zinc blende ZnO with Li on 4.17% of the cation sites and Ga on 4.17% of the cation sites, stress-free, one quasi-random Zn44Li2Ga2O48 cell; DFT-PBEsol (remark: not checked against measurements); lattice constant a 4.540 Å
orthorhombic NiPdTe (space group Pnma, orthorhombic), axes b < c < a; DFT (r2SCAN); lattice constant a 8.368 Å; lattice constant b 3.801 Å; lattice constant c 6.273 Å
ZrO2 (polar orthorhombic Pca2₁) doped with Dy on 12.5% of the cation sublattice and charge-balanced by vacancies on 3.12% of O sites, stress-free, one quasi-random Zr28Dy4O62 cell; DFT (LDA) (remark: not checked against measurements; a more distorted form of the stress-free polar phase is lower); lattice constant a 5.224 Å; lattice constant b 5.058 Å; lattice constant c 5.104 Å
wurtzite-type ZnO with magnesium substituted on 66.7% of the cation sites, (0001) film at -2% biaxial strain, one quasi-random Mg32Zn16O48 cell; DFT (LDA) (remark: not checked against measurements); lattice constant a 3.164 Å; lattice constant c 5.177 Å
wurtzite-type GaN with charge-balanced vacancy concentrations of 4.17% on the cation sublattice and 4.17% on the N sublattice, stress-free, Ga46N46 cell; hybrid DFT (HSE06); lattice constant a 3.198 Å; lattice constant c 5.205 Å
180° domain wall on the (11-20) plane in wurtzite Zn0.833Cd0.167O, the armchair inversion boundary, one random arrangement of 240 sites; r2SCAN+rVV10; lattice constant a (of a single domain) 3.287 Å; lattice constant c (of a single domain) 5.273 Å
tetragonal TiAl3 (titanium trialuminide) (space group I4/mmm, tetragonal); DFT (r2SCAN); lattice constant a 3.825 Å; lattice constant c 8.560 Å
(Zn, Hf)-codoped w-Al0.75Sc0.25N with Zn on 2.08% and Hf on 2.08% of cation sites, stress-free, one quasi-random Al34Sc12HfZnN48 cell; DFT (r2SCAN) (remark: not checked against measurements); lattice constant a 3.235 Å; lattice constant c 5.028 Å
hexagonal Ti2PbC (space group P6_3/mmc, hexagonal); DFT-PBEsol; lattice constant a 3.1872 Å; lattice constant c 13.8278 Å; vs experimental value: a = 3.2 Å (powder)
180° domain wall on the (11-20) plane in wurtzite Al0.833Sc0.083Ga0.083N, the armchair inversion boundary, one random arrangement of 240 sites; r2SCAN+rVV10; lattice constant a (of a single domain) 3.146 Å; lattice constant c (of a single domain) 5.013 Å
cubic rocksalt (B1) AlN with zinc and hafnium substituting 8.33% and 8.33% of the cations, respectively, stress-free, one quasi-random Al40Zn4Hf4N48 cell; DFT-PBEsol (remark: not checked against measurements); lattice constant a 4.128 Å
wurtzite Al0.67Sc0.33N:Ge with 18.8% cation-site substitution and 6.25% of cation sites vacant for charge compensation, stress-free, one quasi-random Al20Sc16Ge9N48 cell; hybrid DFT (HSE06) (remark: not checked against measurements); lattice constant a 3.299 Å; lattice constant c 4.937 Å
perovskite SrTiO3, (111) film clamped to the lattice of LaNiO3, space group C2/m, pseudocubic axes a ≤ b ≤ c; r2SCAN+rVV10 (remark: not checked against measurements); lattice constant a 3.848 Å; lattice constant b 3.861 Å; lattice constant c 3.861 Å; volume per formula unit 57.30 Å³; mean bond angle at the anions that join octahedra 171.0 degrees; largest deviation of a cell angle from 90° 1.6 degrees
wurtzite AlN with Ca on 8.33% of the cation sites and Hf on 8.33% of the cation sites, (0001) film at +1% biaxial strain, one quasi-random Al40Ca4Hf4N48 cell; DFT (r2SCAN) (remark: not checked against measurements); lattice constant a 3.239 Å; lattice constant c 5.011 Å
TiO2 (anatase, 8 f.u.) with Ti partially replaced by 1 La and 1 Sb, lowest arrangement found, stress-free, space group P1, the ideal anatase cell's axes a ≤ b; DFT-PBEsol (remark: not checked against measurements); lattice constant a 3.780 Å; lattice constant b 3.865 Å; lattice constant c 10.432 Å; volume per formula unit 38.10 Å³; largest deviation of a cell angle from 90° 0.7 degrees
layered hexagonal Al0.83Sc0.17N doped with 2.08 cat% Y, held flat, stress-free, one quasi-random Al39Sc8YN48 cell; r2SCAN+rVV10 (remark: not checked against measurements); lattice constant a 3.376 Å; lattice constant c 4.233 Å